Computed values

[r2SCAN] Ag2SnSe2Te [Cmc21]: theoretical Eg^dir = 0.265 eV
[HSE06] CsSbCl6 [R-3], biaxial ε∥ = -1.2%, (0001) plane: theoretical Eg^dir = 3.477 eV
[r2SCAN] LaBi4AgS8 [R3m], constrained to the LaIn4AgS8 lattice: theoretical Eg^dir = 1.733 eV
[HSE03] GeSi2C3 [Cm]: theoretical Eg^dir = 2.492 eV
[HSE06] ordered Sc0.75Al0.25N [I4/mmm], biaxial ε∥ = -1%, (001) plane: theoretical Eg^dir = 1.400 eV, E_strained − E_unstrained = 3.172 meV atom⁻¹, average in-plane normal stress (+ tensile, − compressive) = -4.662 GPa
[LAK] scheelite-type ZrGeO4, biaxial ε∥ = -1.6%, (100) plane: theoretical Eg^dir = 4.991 eV
[CAM-B3LYP] KGaSnS4 [I-4]: theoretical Eg^dir = 6.216 eV; vs measured: KGaSnS4 (cubic, Pa-3): band gap = 2.1 eV
[HSE06] zincblende BeS [F-43m], biaxial ε∥ = +1%, (110) plane: theoretical Eg^dir = 6.669 eV, E_strained − E_unstrained = 2.014 meV atom⁻¹, average in-plane normal stress (+ tensile, − compressive) = 2.229 GPa
[M06-2X] LaOBr [P4/nmm], pressurized to 0.5 GPa: theoretical Eg^dir = 7.946 eV; vs measured: LaOBr (P4/nmm) at ambient pressure: band gap = 5.35 eV (powder, diffuse reflectance)
[HSE06] tetragonal SrC2 [I4/mmm], -4.5% biaxial strain in the (001) plane: theoretical Eg^dir = 3.532 eV, E_strained − E_unstrained = 32.55 meV atom⁻¹, average in-plane normal stress (+ tensile, − compressive) = -6.757 GPa
[HSEsol+SOC] BeZn3Te4 [Pm]: theoretical Eg^dir = 2.206 eV
[MGGAC] In2Al5P3As4 [R3m], -4.5% uniaxial strain along [0001]: theoretical Eg^dir = 2.409 eV
[HSE06] ordered CaSe0.5Te0.5 [R3m]: theoretical Eg^dir = 3.125 eV
[evGW0@r2SCAN] Sr2PbO4 [P21/m], pressurized to 4 GPa: theoretical Eg^dir = 3.533 eV; vs measured: Sr2PbO4 (Pbam): optical gap = 1.75 eV (roughly, at room temperature, by diffuse reflectance, on a powder)
[r2SCAN] CdSn2Se2Te [P3m1], biaxially strained by +3% in the (0001) plane, cell otherwise fixed: theoretical Eg^dir = 0.372 eV
[PBEsol] ordered NaInTe0.5Se1.5 [C2], constrained to the Ag2In2TeSe3 lattice: theoretical Eg^dir = 1.390 eV
[HISS] PdNb2S6 [C2/m] (remark: doubtful): theoretical Eg^dir = 0.738 eV
[WC] NaLi3Se2 [P-4m2]: theoretical Eg^dir = 2.835 eV
[LDA] Sc2SbAsO6 [R3m], biaxially strained by +1.6% in the (10-10) plane, cell otherwise fixed: theoretical Eg^dir = 3.932 eV
[HSE06] geikielite (MgTiO3) [R-3], biaxial ε∥ = +3%, (11-20) plane: theoretical Eg^dir = 5.118 eV; vs measured: unstrained MgTiO3 (R-3): band gap = 3.7 eV (298 K)
[SCC-DFTB (tight binding)] Si [C2/m], biaxially strained by +4.5% in the (001) plane, cell otherwise fixed: theoretical Eg^dir = 0.420 eV; vs measured: unstrained Si (Fd-3m): smallest direct gap = 3.5 eV (single crystal, approximate)
[HSE06] ordered Mg0.75Hg0.25S [P-43m], pressurized to 1 GPa: theoretical Eg^dir = 3.052 eV
[PBE0] AgCuIn2Te4 [I-4], pressurized to 4 GPa: theoretical Eg^dir = 1.820 eV
[PBEsol] NaScW2O8 [I-4]: theoretical Eg^dir = 3.327 eV
[r2SCAN] chalcopyrite ZnGeAs2 [I-42d], under uniaxial strain of -2% in the [100] direction: theoretical Eg^dir = 0.610 eV; vs measured: unstrained ZnGeAs2 (I-42d): band gap = 1.15 eV
[SCAN] ordered GaP0.8Sb0.2 [R3m], pressurized to 1.5 GPa (remark: doubtful: the gap is so narrow that the bands may be crossed or inverted): theoretical Eg^dir = 0.083 eV
[GW (G0W0@HSE06)] ZnO [P3m1]: theoretical Eg^dir = 3.060 eV; vs measured: ZnO (P63mc): band gap = 3.2 eV (300 K)
[HSE06] CdHOBr [P63mc], biaxial ε∥ = +3%, (0001) plane: theoretical Eg^dir = 2.928 eV
[TASK] CdI2-type SnSe2, biaxially strained by +3% in the (0001) plane, cell otherwise fixed: theoretical Eg^dir = 1.545 eV; vs measured: unstrained SnSe2 (CdI2 type (C6), P-3m1): smallest direct gap = 1.62 eV (direct transition, optical absorption)
[B3PW91] PbSiN2 [I-42d]: theoretical Eg^dir = 1.953 eV
[M08-SO] LiMgH3 [R3c]: theoretical Eg^dir = 8.020 eV
[HSE06] K2PdSe2 [Cmc21]: theoretical Eg^dir = 2.340 eV